Simulation summary

When LaTaO4 (Cmc21) is measured, the volume is 13.70 Å³/atom (diffraction). With PET-OMAD-S (machine-learned potential), we obtain for lanthanum tantalate [C2/c] a volume per atom of 13.9 Å³ per atom.
With SevenNet-0 (machine-learned potential), we obtain for Mg3HgO4 [P4/nmm] a volume per atom of 11.4 Å³ per atom.